DFT results

DFT-HSE06 predicts that wolframite-type InO₄Ta(001) surface (10.3 Å film) has a calculated energy gap of 4.4 eV.

HSE06@PBE gives anatase-type O₂Zr(100) surface (8.1 Å film) a calculated energy gap of 5.7 eV. Experimentally, bulk O2Zr (P21/c) has a band gap of 5.5 eV.

DFT (LDA) predicts that GeSi2N4 in I-42d has a calculated energy gap of 3.5 eV.

DFT-HSE06 predicts that the (100) surface plane of low cristobalite (O₂Si) (7.5 Å film) has a calculated energy gap of 7.6 eV. Experiment gives bulk O2Si (hexagonal, P3121) a band gap of 8.9 eV (direct).